Crystal, Symmetry, Case, lab value, Functional, Remark, Result
LaNi2Si, R-3m, -, "volume = 17.63 Å³/atom (293 K, diffraction)", rVV10, -, average volume per atom 17.9 Å^3/atom
Ge3Si2, I41/amd, -, -, GFN1-xTB (tight binding), without LO-TO splitting, highest Γ-point phonon frequency 427 1/cm
Sn2SiGe3, P3m1, -, -, GGA-PBEsol, without LO-TO splitting, highest Γ-point phonon frequency 336 1/cm
Na2TlNbO4, I-42m, biaxially strained by -3% in the (001) plane, -, GGA-PBEsol, without LO-TO splitting, highest Γ-point phonon frequency 801 1/cm
AlInGaBSb4, Pm, -, -, r²SCAN, -, average nearest-neighbor distance for antimony atoms 2.430 Å
pyrargyrite (Ag3SbS3), -, -, -, HSE, -, calculated smallest direct gap 2.579 eV
BiPTe2Br2, Pm, -, -, HSE06+D3(BJ), -, calculated energy gap 0.86 eV
Na4CuI5, Immm, -, -, r²SCAN, -, average volume per atom 31.3 Å^3/atom
AcLuSe3, Cmcm, -, -, HSE, -, calculated energy gap 1.37 eV
InSbF6, C2/m, -, -, DD-RSH-CAM+SOC, -, calculated smallest direct gap 7.099 eV
MgMnCo4Au2N2, I4/mmm, -, -, AM05, -, net magnetization 0.74 μB/atom
FeNi2Cu, P4/mmm, same cell size and shape as FePd2Cu, -, r²SCAN, -, wavenumber of the lowest-lying optical phonon at the Brillouin zone centre (negative if imaginary) 93.46 1/cm
La4Ti2MgZnN2, I4/mmm, -, -, MACE-MPA-0 (machine-learned potential), -, bulk elastic modulus 70 GPa
Ga6P3As2Sb, Pmm2, -, -, r²SCAN, -, average volume per atom 22.4 Å^3/atom
CdPdAu6, I4/mmm, at 2 GPa, -, PET-OMat-S (machine-learned potential), without LO-TO splitting, highest Γ-point phonon frequency 153 1/cm
LaInS2, Amm2, -, -, r²SCAN, -, average volume per atom 23.9 Å^3/atom
Ru7Pd, Im-3m, -, -, PBEsol+DMFT, -, largest paramagnetic-state d-shell local moment at long times 0.582 μ_B; maximum equal-time d-shell moment 1.682 μ_B; quasi-particle mass in units of the bare band mass 1.602
Cd3ZnSe3Te, Cm, -1.5% uniaxial strain along [100], -, r²SCAN, -, ΔE vs. the undeformed cell 0.984 meV per atom; axial stress under uniaxial loading (tensile positive) -0.726 GPa
Na2AlF5, P4/mmm, -, -, MS0, -, effective mass of electrons 0.60 m₀
Hf2Nb3Pt, R-3m, -, -, PET-OMAD-S (machine-learned potential), -, wavenumber of the lowest-lying optical phonon at the Brillouin zone centre (negative if imaginary) 67.39 1/cm
LiZn2GaAl, I-4m2, -, -, PET-MAD-S 1.6 (machine-learned potential), doubtful: the cell is unstable against strain in DFT, bulk elastic modulus 61 GPa
PtRh2Zn, Cmmm, -, -, r²SCAN, -, cell length a 5.502 Å; b 7.494 Å; length of lattice vector c 2.725 Å; density 13.78 g cm⁻³; avg. NN distance rNN 2.694 Å
Ti2ZnGe, P4/mmm, -, -, GGA-PBEsol, -, θD from elastic constants 449.1 K
RbAgTe, P-6m2, -, -, DFT-LDA, -, elastic stiffness coefficient c13 11.78 GPa; elastic stiffness coefficient c33 33.98 GPa; elastic stiffness coefficient c44 12.44 GPa; Poisson's ratio (Hill) 0.273; aggregate compressional wave velocity VP 3.162 km/s; vt (polycrystal) 1.767 km/s